{"formula": "Ba2MgTeO6", "sg": "Fm-3m", "xc": "HSE06 hybrid DFT", "calculated min. direct gap [eV]": 3.94}
{"formula": "KVO₃ (potassium vanadium trioxide)", "sg": "Pbcm", "xc": "HSE06 hybrid DFT", "calculated min. direct gap [eV]": 4.65, "experimental value": "band gap = 3.1 eV (powder, 295 K, diffuse reflectance)"}
{"formula": "zinc-blende gallium monophosphide", "xc": "HSE06 hybrid DFT", "calculated min. direct gap [eV]": 2.87, "experimental value": "smallest direct gap = 2.78 eV (E0 end point of the alloy series)"}
{"formula": "KBaAs", "sg": "F4̄3m", "xc": "HSE06 hybrid DFT", "calculated min. direct gap [eV]": 1.95}
{"formula": "Cs₅TeCl₄", "sg": "I4/m", "xc": "HSE06 hybrid DFT", "calculated min. direct gap [eV]": 1.91}
{"formula": "Ba2ZnGe2OSe2S4", "sg": "P-421m", "xc": "r2SCAN meta-GGA", "calculated min. direct gap [eV]": 2.20}
{"formula": "NaYF4", "sg": "P4/nbm", "xc": "HSE06 hybrid DFT", "calculated min. direct gap [eV]": 9.34}
{"formula": "KNa2CuO2", "sg": "I4mm", "xc": "HSE06 hybrid DFT", "calculated min. direct gap [eV]": 3.79}
{"formula": "chalcopyrite BeSiAs₂", "xc": "HSE06 hybrid DFT", "calculated min. direct gap [eV]": 1.66}
{"formula": "KNa3Th2P4", "sg": "P-3m1", "xc": "HSE06 hybrid DFT", "calculated min. direct gap [eV]": 1.97}
{"formula": "TlCl₃ (thallic chloride)", "sg": "Pnnm", "xc": "HSE06 hybrid DFT", "calculated min. direct gap [eV]": 2.46}
{"formula": "Ca₂(BF₄)F₃", "sg": "C2/m", "xc": "HSE06 hybrid DFT", "calculated min. direct gap [eV]": 9.27}
{"formula": "AlVO4", "sg": "C2/m", "xc": "HSE06 hybrid DFT", "calculated min. direct gap [eV]": 3.91}
{"formula": "h-boron nitride", "sg": "P6₃/mmc", "xc": "HSE06+D3", "calculated min. direct gap [eV]": 6.09, "mass density [g/cc]": 2.33, "energy above the convex hull of competing phases [meV per atom]": 29, "experimental value": "density = 2.3 g/cm³ (hexagonal); BN (hexagonal (layered), P63/mmc): smallest direct gap = 6.42 eV (film, 300 K, photocurrent excitation spectroscopy)"}
{"formula": "Mg2SCl2", "sg": "R-3m", "xc": "HSE06 hybrid DFT", "calculated min. direct gap [eV]": 5.34}
{"formula": "KBiF₆ (potassium hexafluorobismuthate(V))", "sg": "R3̄m", "xc": "HSE06 hybrid DFT", "calculated min. direct gap [eV]": 4.98}
{"formula": "KAu(IO₃)₄", "sg": "C2", "xc": "HSE06 hybrid DFT", "calculated min. direct gap [eV]": 3.78}
{"formula": "YTiO₃Br", "sg": "C2/m", "xc": "HSE06 hybrid DFT", "calculated min. direct gap [eV]": 4.38}
{"formula": "K2PtCl6-type potassium hexahydridosilicate", "xc": "HSE06 hybrid DFT", "calculated min. direct gap [eV]": 3.57}
{"formula": "Th₂COSe", "sg": "P3m1", "xc": "HSE06 hybrid DFT", "calculated min. direct gap [eV]": 2.40}
{"formula": "rhombohedral perovskite BiAlO₃", "xc": "HSE06 hybrid DFT", "calculated min. direct gap [eV]": 4.09}
{"formula": "BeCo₂O₄", "sg": "Fd3̄m", "xc": "HSE06 hybrid DFT", "calculated min. direct gap [eV]": 4.07}
{"formula": "GaAl3Sb4", "sg": "P-43m", "xc": "HSE06 hybrid DFT", "calculated min. direct gap [eV]": 1.34}
{"formula": "K₂Au₂ZrTe₄", "sg": "P4₂/mcm", "xc": "HSE06 hybrid DFT", "calculated min. direct gap [eV]": 1.72}